Computed values

formula; space group; functional; remark; highest zone-center phonon frequency [cm⁻¹]; measured
alpha-Na3SbS4; -; rVV10; without LO-TO splitting; 363; -
rock-salt CoO; -; r2SCANh; without LO-TO splitting; 358; highest zone-centre phonon = 336 cm⁻¹ (at room temperature, by infrared reflectivity, on a single crystal)
zinc-blende ZnS; No. 216; vdW-DF-cx; without LO-TO splitting; 276; highest zone-centre phonon = 278 cm⁻¹ (at 16 K, by Raman scattering)
scheelite LiYF4; -; r2SCAN, harmonic; without LO-TO splitting; 473; highest zone-centre phonon = 447 cm⁻¹ (Raman)